DFT results

TASK predicts that PbNb6O16 [Amm2] has a theoretical band gap of 2.54 eV.
PBEsol+DMFT predicts that TiTaNiAl5 [P4/mmm] has a highest long-lived on-site d-electron moment in the paramagnetic (PM) phase of 0.405 Bohr magnetons, a maximum instantaneous local moment of a d shell of 1.691 Bohr magnetons and a quasiparticle mass renormalization of 1.363.
DFT-PBEsol gives MoNi3 [Pmmn] (+1.6% biaxial strain in the (001) plane) an electronic density of states near the Fermi level (within about 0.2 eV) of 0.845 states/eV per atom, a total energy per atom referenced to zero strain of 7.920 meV/atom and a mean biaxial stress (tension positive) of 6.761 GPa.
DFT (LDA) predicts that In<sub>4</sub>LiY<sub>5</sub> [P4/mmm, #123] (+2.4% [100] uniaxial strain) has an electronic density of states near the Fermi level (within about 0.2 eV) of 0.809 states/eV per atom.
DFT-r2SCAN gives Ag<sub>4</sub>Pd<sub>5</sub> [I4/mmm, #139] (remark: doubtful: two programs disagree under PBEsol) a real part of the complex refractive index at 193 nm of 0.909.
BLYP gives Ni<sub>4</sub>LaSi [Cmmm, #65] an electronic density of states near the Fermi level (within about 0.2 eV) of 0.605 states/eV per atom.
MACE-MPA-0 (machine-learned potential) gives Re3Pd5 [Cmmm] a ΔH<sub>f</sub> of 0.17 eV per atom.
DFT (LDA) predicts that C<sub>12</sub>H<sub>16</sub>Cl<sub>4</sub>N<sub>2</sub>O<sub>6</sub>Pt [P-1, #2] (at a pressure of 8 GPa) has a volume of 8.0 Å3/atom. Experiment gives C12H16Cl4N2O6Pt (P-1) at ambient pressure a volume of 11.36 Å³/atom (173 K, diffraction).
DFT-PBEsol predicts that LiMgBa<sub>6</sub> [I4/mmm, #139] has a single-crystal elastic constant C33 of 15.58 GPa, a single-crystal elastic constant C44 of 10.13 GPa, a ν<sub>VRH</sub> of 0.201, a longitudinal wave velocity of the polycrystalline aggregate of 2.377 km s⁻¹, an isotropic aggregate V<sub>S</sub> of 1.453 km s⁻¹ and an elastic Debye temperature θ<sub>D</sub> of 130.1 K.
PET-MAD-S 1.6 (machine-learned potential) gives Ga<sub>2</sub>AlCu<sub>3</sub>Te<sub>6</sub> [Cm, #8] (ordered, space group Cm, 33% unlike pairs) a ΔH<sub>f</sub> of -0.31 eV per atom.
TM gives RhIrMnTa [I-4m2, #119] a theoretical band gap of 0.00 eV.
r2SCAN+D3(BJ) gives C<sub>8</sub>O<sub>4</sub>Te<sub>2</sub> [Pca2<sub>1</sub>, #29] an electron band mass of 2.10 m_e.
MACE-MPA-0 (machine-learned potential) predicts that NiSe [Cmcm, #63] has a single-crystal elastic constant C44 of 21.05 GPa, a ν<sub>VRH</sub> of 0.408, a longitudinal wave velocity of the polycrystalline aggregate of 4.402 km s⁻¹, an isotropic aggregate V<sub>S</sub> of 1.734 km s⁻¹ and an elastic Debye temperature θ<sub>D</sub> of 234.2 K.
DFT-PBEsol gives GeSe<sub>2</sub> [I-42d, #122] (at a pressure of 2 GPa) (remark: doubtful: it relaxed to a cell whose proportions differ from the given one's by over 8%) a volume of 24.2 Å3/atom.
HSE06+D3(BJ) predicts that H3Se2 [P1] has an electron band mass of 0.47 m_e.
vdW-DF-C09 gives Al<sub>5</sub>B<sub>2</sub>P<sub>2</sub>As<sub>5</sub> [R3m, #160] (remark: doubtful: it includes the strain energy of another functional's geometry) a ΔH<sub>f</sub> of -0.22 eV per atom.
EAM (force field) predicts that Ag4Al3 [I4mm] (+2.4% biaxial strain in the (001) plane) has a total energy per atom referenced to zero strain of 4.611 meV/atom and a mean biaxial stress (tension positive) of 1.653 GPa.
DFT-r2SCAN gives AlAgBaF<sub>6</sub> [P312, #149] (at a pressure of 3 GPa) a unit-cell parameter a of 5.701 angstrom, a c lattice constant of 4.909 angstrom, a ρ<sub>calc</sub> of 4.641 g/cc, a mean distance to the closest neighbouring atom of 1.954 angstrom, a minimum first-shell distance around F of 1.805 angstrom and a maximum distance from F to its first-shell neighbors of 1.805 angstrom.
DFT-HSE06 gives BiIn<sub>2</sub>S<sub>4</sub> [Imma, #74] (+4.5% [010] uniaxial strain) a theoretical band gap of 0.00 eV.
DFT-PBEsol predicts that TiMn2Fe5 [I4/mmm] (at 10 GPa) (remark: doubtful) has an electronic density of states near the Fermi level (within about 0.2 eV) of 1.098 states/eV per atom, a spin polarization around the Fermi energy of -21.36 %, a largest local spin magnetic moment μ<sub>spin</sub> of 1.144 Bohr magnetons, a magnetocrystalline anisotropy per atom (positive favours an easy axis over an easy plane) of 0.052 meV/atom, a magnetocrystalline anisotropy energy per unit volume (positive values favor an easy axis) of 0.796 MJ/m³ and an orbital magnetic moment μ<sub>L</sub> of the most magnetic species of 0.035 Bohr magnetons.
PBEsol+DMFT predicts that CoNi7 [Fm-3m] (-1% biaxial strain in the (001) plane) has a highest long-lived on-site d-electron moment in the paramagnetic (PM) phase of 1.332 Bohr magnetons, a maximum instantaneous local moment of a d shell of 1.774 Bohr magnetons and a quasiparticle mass renormalization of 2.444.
DFT (LDA) gives Ta<sub>3</sub>HfC<sub>3</sub>Si [R3m, #160] (remark: doubtful: it includes the strain energy of another functional's geometry) a ΔH<sub>f</sub> of -0.66 eV per atom.
DFT-HSE06 gives Al<sub>2</sub>BiLaO<sub>6</sub> [P-3m1, #164] an E<sub>onset</sub> (α = 10 μm⁻¹) of 5.071 eV, an optical reflectivity at a wavelength of 589 nm of 13.22 %, a real part of the complex refractive index at 589 nm of 2.143, a k (589 nm) of 0.000, a real part of the complex refractive index at 193 nm of 2.527 and a k (193 nm) of 0.981.
SevenNet-l3i5 (machine-learned potential) predicts that Nb3MoN3 [Immm] has a bulk elastic modulus of 294 GPa.